* YNiSb (F-43m), -3.6% biaxial strain in the (001) plane: PET-MAD-S 1.6+D3(BJ) (machine-learned potential) κ$_l$,avg (300 K) 11.11 W/mK, κ$_L$ perpendicular to c at room temperature 11.94 W/mK, c-axis lattice thermal conductivity at room temperature 9.437 W/mK, directionally averaged lattice thermal conductivity at room temperature without isotope scattering 11.39 W/mK; vs observed: unstrained YNiSb (F-43m): thermal conductivity = 2.3 W/(m K) (300 K, lattice part)
* chalcopyrite ZnSiP$_2$: HSE12s volume 19.1 A^3/atom
* InAl4SbAs4 (Imm2), +0.5% biaxial strain in the (001) plane: PBEsol (remark: doubtful) static dielectric constant ε$_0$ 13.2
* wurtzite InSb (P6$_3$mc), shear strain of +1.5% between the [0001] and [1$\bar{1}$00] directions: r2SCAN mean nearest-neighbour distance 2.833 angstrom, minimum first-shell distance around Sb 2.833 angstrom, longest Sb bond length in the first coordination shell 2.846 angstrom
* Ta$_2$VCN$_2$ (Cm): PBEsol electrical resistivity at 300 K 29.2 μΩ-cm
* N$_3$SO$_2$F (Cc), 0.5 GPa: HSE06+D3(BJ) (remark: without LO-TO splitting) highest Γ-point phonon frequency 2358 cm^-1
* BiNbO4 (I41/a): PET-MAD-S 1.6 (machine-learned potential) (remark: without LO-TO splitting) highest Γ-point phonon frequency 758 cm^-1; vs observed: BiNbO4 (Pnna): highest zone-centre phonon = 894 cm⁻¹ (powder, Raman scattering at room temperature)
* La$_2$CoRh$_2$Ni (C2/m), ε_[010] = +1.6%, uniaxial: r2SCAN lattice constant a 8.836 angstrom, lattice constant b 5.590 angstrom, lattice parameter c 5.137 angstrom, density ρ 9.578 g cm⁻³, mean nearest-neighbour distance 2.705 angstrom, minimum first-shell distance around Co 2.569 angstrom
* Mg$_2$Sc$_2$Ag$_3$ (R$\bar{3}$m), lattice fixed to that of Mg$_2$Sc$_2$Pt$_3$: PBEsol phonon resistivity ρ$_{ph}$ perpendicular to c at room temperature 30.18 μΩ-cm, c-axis resistivity due to electron-phonon scattering at room temperature 24.83 μΩ-cm, λ 0.294, electron MFP at room temperature 7.143 nm
* AuSn$_2$In (I4/mmm), lattice fixed to that of AuAg$_2$In: mBEEF density of states within about 0.2 eV of the Fermi energy 0.349 states/eV per atom
* K4ZnSb2 (R-3m): r2SCAN κ$_l$,avg (300 K) 0.911 W/mK, κ$_L$ perpendicular to c at room temperature 0.965 W/mK, c-axis lattice thermal conductivity at room temperature 0.802 W/mK, directionally averaged lattice thermal conductivity at room temperature without isotope scattering 0.913 W/mK
* ZrTi$_5$W$_2$Zn$_4$ (I4/mmm): AM05 (remark: doubtful: it includes the strain energy of another functional's geometry) enthalpy of formation -0.17 eV atom⁻¹
* W$_2$Ti$_2$S$_7$Se (P3m1), -1.5% equibiaxial strain in (0001): r²SCAN+D3(BJ) lattice constant a 3.205 angstrom, lattice parameter c 24.76 angstrom, density ρ 5.781 g cm⁻³, mean nearest-neighbour distance 2.410 angstrom, minimum first-shell distance around W 2.412 angstrom, longest W bond length in the first coordination shell 2.412 angstrom
* CaIr$_2$O$_6$ (P$\bar{3}$1m): HSE12s calculated bandgap 0.00 eV
* Ca$_5$TeSe$_4$ (Immm): MACE-MPA-0 (machine-learned potential) volume 27.8 A^3/atom
* TiRhSb (F-43m), on the lattice of TiRhBi: DD-RSH-CAM calculated direct gap E$_g$,dir 2.093 eV